First-principles data

| Formula | Symmetry | Case | expt. | Functional | Remark | Result |
|---|---|---|---|---|---|---|
| W2S3Se | - | 2D sheet, uniaxial strain of +4% parallel to the shortest primitive vector | - | GGA-PBE | - | length of lattice vector a 3.347 Å; unit-cell edge length b 5.519 Å; mean nearest-neighbor separation 2.428 Å; vertical distance between the top and bottom atoms 3.268 Å; minimum first-shell coordination distance d_min of Se 2.536 Å; largest Se–ligand distance in the first coordination shell 2.565 Å |
| cubic Ag2O | - | - | band gap = 1.4 eV (direct, approximate) | HSE | - | computed direct band gap 1.090 eV |
| ferroelectric LiNbO3 | R3c | - | smallest direct gap = 3.8 eV (single crystal, optical absorption) | HSEsol | - | computed direct band gap 4.873 eV |
| GaAl4P3As2 | Imm2 | - | - | rSCAN | - | computed band gap E_g 1.76 eV |
| marcasite-type NiSb2 | - | -0.5% equibiaxial strain in (010) | - | GGA-PBE | - | largest Ni–ligand distance in the first coordination shell 2.588 Å; strain perpendicular to the (010) plane 0.281 % |
| Mn2STe | Cm | - | - | GGA-PBEsol | - | computed band gap E_g 0.17 eV |
| SnSi2O6 | #21 | lattice parameters set to GeSi2O6 values | - | GGA-PBE | - | average electron effective mass 0.64 m_e |
| LuTi2S4I | P4/mmm | - | - | GGA-PBE | - | formation enthalpy -1.31 eV/atom |
| LaLuAl2O6 | #121 | uniaxial strain ∥ [110]: -1% | - | GGA-PBEsol | - | hole conductivity effective mass (directional harmonic mean) 1.015 m_e |
| Mg3Cd2ZnSe6 | #1 | ordered P1 structure with 50% unlike-atom pairs | - | DFT-LDA | doubtful: it includes the strain energy of another functional's geometry | energy measured from that of the Cm ordering with an unlike-pair fraction of 40% -2.589 meV per atom |
| KNaTaNbO6 | #47 | -1.6% equibiaxial strain in (100) | - | GGA-PBEsol | - | largest Ta–ligand distance in the first coordination shell 1.994 Å; strain perpendicular to the (100) plane 0.568 % |
| LaTaO4 | Cmc21 | - | volume = 13.72 Å³/atom (diffraction) | GGA-PBE | - | volume per atom 14.1 Å³/atom |
| Sc4InN5 | #166 | +0.8% equibiaxial strain in (0001) | - | GGA-PBE | - | length of lattice vector a 3.256 Å; length of lattice vector c 39.13 Å; mass density 5.055 g/cm3; mean nearest-neighbor separation 2.277 Å; minimum first-shell coordination distance d_min of In 2.337 Å; largest In–ligand distance in the first coordination shell 2.337 Å |
| GaAlAsSb | #25 | - | - | HSE06@PBE | - | computed band gap E_g 0.66 eV |
| NaSbSe2 | #166 | lattice parameters set to NaAsSe2 values | - | GGA-PBEsol | - | stiffness matrix element C33 83.55 GPa; stiffness matrix element C44 39.71 GPa; ν_H 0.301; longitudinal wave velocity of the polycrystalline aggregate 4.353 km/s; polycrystalline transverse sound velocity 2.321 km/s; Debye temperature Θ_D from the average sound velocity 272.9 K |
| Co3Ru2Si10 | I4/mmm | - | - | GGA-PBEsol | - | formation enthalpy -0.48 eV/atom |
| BaMgHfTiO6 | #216 | - | - | GGA-PBEsol | - | volume per atom 12.7 Å³/atom |
| R8 Si | - | uniaxial strain ∥ [0001]: -0.5% | - | SCC-DFTB (tight binding) | - | softest optical mode frequency at q = 0 (negative if unstable) 133.7 cm^-1 |
| TaPtS3Se | - | 2D sheet | - | GGA-PBEsol | doubtful | electron work function 4.98 eV |
| HgZnS2 | #160 | -1.6% equibiaxial strain in (11-20) | - | GGA-PBEsol | - | volume per atom 21.9 Å³/atom |
| B2NP | P3m1 | - | - | GGA-PBE | - | volume per atom 8.9 Å³/atom |
| Pt2NI | #115 | - | - | PET-OMAD-S (machine-learned potential) | doubtful: it relaxed to a cell whose proportions differ from the given one's by over 8% | B_0 102 GPa |
| Ge2SbGaTe5 | #156 | -1.5% equibiaxial strain in (0001) | - | rev-vdW-DF2 | - | length of lattice vector a 4.132 Å; length of lattice vector c 17.04 Å; mass density 6.425 g/cm3; mean nearest-neighbor separation 2.912 Å; minimum first-shell coordination distance d_min of Te 2.763 Å; largest Te–ligand distance in the first coordination shell 3.171 Å |
| rock-salt RbBr | - | at 4 GPa | - | r²SCAN | - | hole conductivity effective mass (directional harmonic mean) 1.157 m_e |